In experiments on unstrained MgTe (β, wurtzite, P63mc), the band gap is 3.49 eV (direct). Within AM05, wurtzite MgTe (uniaxial strain ε = -3% along [11-20]) is found to have a calculated minimum direct energy gap of 2.386 eV.
As measured, unstrained CdSiAs2 (chalcopyrite, I-42d) has a band gap of 1.55 eV. chalcopyrite CdSiAs2 [I-42d] (-1% uniaxial strain along [001]) was studied in HSE06, where its calculated minimum direct energy gap equals 1.475 eV, its harmonic mean of the directional hole effective masses equals 0.179 m0, its strain energy equals 0.445 meV atom⁻¹ and its uniaxial stress (+ tensile, − compressive) equals -0.517 GPa.
Within HSE06, Rb2SiH6 [Fm-3m] (-2% biaxial strain in the (111) plane) is found to have a calculated minimum direct energy gap of 3.632 eV, a harmonic mean of the directional hole effective masses of 1.396 m0, a strain energy of 1.548 meV atom⁻¹ and an average of the two in-plane principal stresses (tension taken as positive) of -0.751 GPa.
As measured, InTe (I4/mcm) has a band gap of 0.22 eV (polycrystal, optical absorption). InTe [C2/m] was studied in HSE06@PBE, where its calculated minimum direct energy gap equals 1.244 eV.
Rb2GeClBr5 [I4mm] ((001)-plane biaxial strain: +2.4%) was studied in GLLB-SC, where its calculated minimum direct energy gap equals 2.539 eV.
LuTaSe4 [P2/c] was studied in PBE0, where its calculated minimum direct energy gap equals 1.874 eV and its median of the optical transition energies equals 4.881 eV.
K2LiSb [Cmcm] was studied in B3LYP, where its calculated minimum direct energy gap equals 2.158 eV.
When InSb (cubic, F-43m) at ambient pressure is measured, the band gap is 0.18 eV (300 K). Within MVS, wurtzite InSb (at a pressure of 1 GPa) is found to have a calculated minimum direct energy gap of 1.436 eV.
Within HSE06, Hf2N2Se [P63/mmc] is found to have a calculated minimum direct energy gap of 2.833 eV.
ordered CuInSeTe0.5S0.5 [P1] was studied in WC (remark: doubtful: the gap is so narrow that the bands may be crossed or inverted), where its calculated minimum direct energy gap equals 0.016 eV.
When unstrained ZnSnAs2 (I-42d) is measured, the band gap is 0.7 eV. Within r²SCAN, chalcopyrite ZnSnAs2 ((001)-plane biaxial strain: +0.75%) is found to have a calculated minimum direct energy gap of 0.242 eV.
Au5LaS4 [P-1] was studied in evGW0@r2SCAN, where its calculated minimum direct energy gap equals 1.557 eV.
Within DD-r2SCANH, H8TiN2F6 [P-3m1] (at 1 GPa) is found to have a calculated minimum direct energy gap of 10.28 eV and a median of the optical transition energies of 18.64 eV.
ordered Rb1.5K0.5ZnPb [Pm] ((001)-plane biaxial strain: -2.25%) was studied in CAM-B3LYP, where its calculated minimum direct energy gap equals 2.965 eV.
Within GW (G₀W₀@r2SCAN), C10H6S2 [P-1] is found to have a calculated minimum direct energy gap of 4.579 eV.
In experiments on In0.20Ga0.80N (alloy, P63mc), the band gap is 2.4 eV (film, 298 K, n-type, corrected for Fermi energy using interpolated electron mass, resonant Raman scattering). Within SCAN0, InGa4N5 [Cm] is found to have a calculated minimum direct energy gap of 3.074 eV.
Within HSE06, Mg2SbN3 [C2/c] is found to have a calculated minimum direct energy gap of 2.707 eV.
Within PBE0, ZrSiO4 [Pmmm] (on the lattice of GeSiO4) is found to have a calculated minimum direct energy gap of 4.007 eV.
InAl2P2Sb [Imm2] was studied in PBE0, where its calculated minimum direct energy gap equals 1.911 eV.
Within HSE06@PBE, orthorhombic ZnSnN2 [Pna21] is found to have a calculated minimum direct energy gap of 1.327 eV.
Within HSE06, CaCu2In2S5 [P1] is found to have a calculated minimum direct energy gap of 1.302 eV.
In experiments on AgInS2 (I-42d), the band gap is 1.87 eV (300 K). tetragonal AgInS2 was studied in MN12-SX, where its calculated minimum direct energy gap equals 1.236 eV.
Within r²SCAN, InGa5AsSb5 [P3m1] is found to have a calculated minimum direct energy gap of 0.241 eV.
Within HSE06, ordered Cd0.375Hg0.125Zn0.5Se [R3m] is found to have a calculated minimum direct energy gap of 1.158 eV.
SOCl2 [P21/c] (at a pressure of 4 GPa) was studied in HSE06+D3, where its calculated minimum direct energy gap equals 4.979 eV.
ordered Ba0.25Ca0.75GeO3 [Pm] was studied in B1WC, where its calculated minimum direct energy gap equals 2.870 eV.
Within PBEsol, Ga5AlN3P3 [Cm] (remark: doubtful: the gap is so narrow that the bands may be crossed or inverted) is found to have a calculated minimum direct energy gap of 0.099 eV.
InVO4 [Cmcm] was studied in r²SCAN, where its calculated minimum direct energy gap equals 3.599 eV.
As measured, unstrained LiO (P63/mmc) has an optical gap of 3.0 eV (powder, 295 K, UV/Vis diffuse reflectance). Within DD-r2SCANH, hexagonal LiO [P63/mmc] (+0.75% uniaxial strain along [1-100]) is found to have a calculated minimum direct energy gap of 6.625 eV and a median of the optical transition energies of 15.16 eV.
CsIBr6 [P-1] was studied in MGGAC, where its calculated minimum direct energy gap equals 2.534 eV.
AsTaO4 [P-4m2] was studied in PBEsol, where its calculated minimum direct energy gap equals 1.362 eV.
Within HSE06, ordered Cs2Rb2Zn0.5Hg0.5Bi2 [C2/m] (at a pressure of 0.5 GPa) is found to have a calculated minimum direct energy gap of 0.916 eV.